Simulation summary

iridium monoboride (IrB) in Pnma, orthorhombic by HSEsol -> cell volume per atom 10.9 Å³/atom
V3Ir in Fm-3m, cubic by LAK -> cell volume per atom 13.7 Å³/atom [experiment: V3Ir (Pm-3n): volume 13.70 Å³/atom (diffraction)]
silver aluminum ditelluride (AgAlTe2) in Pmn21, orthorhombic by r²SCAN+SOC -> cell volume per atom 31.1 Å³/atom [experiment: AgAlTe2 (I-42d): volume 29.31 Å³/atom (diffraction)]
FePt2 in C2/m, monoclinic by r2SCAN -> cell volume per atom 14.4 Å³/atom